Task: estimate the PET-MAD-S 1.6+D3(BJ) (machine-learned potential) result for spinel CdY2S4.
Answer: volume 25.1 Å³ per atom

Q: What does PBE give for BaSrCrBiO6 (space group F-43m)?
A: The volume is 14.6 Å³ per atom.

Q: What does PBE give for Ge1 Ni2 Si1 (space group Pmm2)?
A: The volume is 12.6 Å³ per atom.

Task: estimate the LDA result for Al1 Ge1 O6 Si1 (space group P2).
Answer: volume 15.7 Å³ per atom

Q: What does rev-vdW-DF2 give for C2 Si1 Ta1 (space group Pmm2)?
A: The volume is 11.6 Å³ per atom.

Q: What does rev-vdW-DF2 give for CdGeTe2 (space group I4/mcm)?
A: The volume is 28.0 Å³ per atom.

Q: What does r2SCAN+rVV10 give for Al2 Co1 Cu1 (space group P4/mmm)?
A: The volume is 12.0 Å³ per atom.

Q: What does PBE give for K1 La1 O6 Zr2 (space group Pmma) (+1.5% equibiaxial strain in (001))?
A: The volume is 14.5 Å³ per atom.

Task: estimate the LDA result for In1 O6 Pb2 Ta1 (space group P4/mmm).
Answer: volume 13.4 Å³ per atom

Task: estimate the PBE result for Al2 Rh1 Ru1 (space group P4/mmm) (uniaxially strained by -2% along [110]).
Answer: volume 13.4 Å³ per atom

Q: What does PBEsol give for Ge1 Ni1 Pt3 Si3 (space group Pm) (16 GPa)?
A: The volume is 13.5 Å³ per atom.

Task: estimate the PET-MAD-S 1.6 (machine-learned potential) result for Al3 Ga1 O6 (space group R3) (+0.75% equibiaxial strain in (11-20)).
Answer: volume 8.9 Å³ per atom

Task: estimate the GFN1-xTB (tight binding) result for Al2 As4 Ga3 Sb1 (space group R3m).
Answer: volume 24.0 Å³ per atom

Q: What does PBEsol give for rutile NbO2 (space group P42/mnm) (at 2 GPa)?
A: The volume is 11.6 Å³ per atom.
In the lab, NbO2 (I41/a) at ambient pressure shows a volume of 11.71 Å³/atom (diffraction).

Task: estimate the PET-OMat-S (machine-learned potential) result for Co1 Ni2 Pd1 (space group C2/m) (uniaxially strained by +2% along [100]).
Answer: volume 12.2 Å³ per atom

Task: estimate the LDA result for C1 Hf1 (space group P3m1).
Answer: volume 15.0 Å³ per atom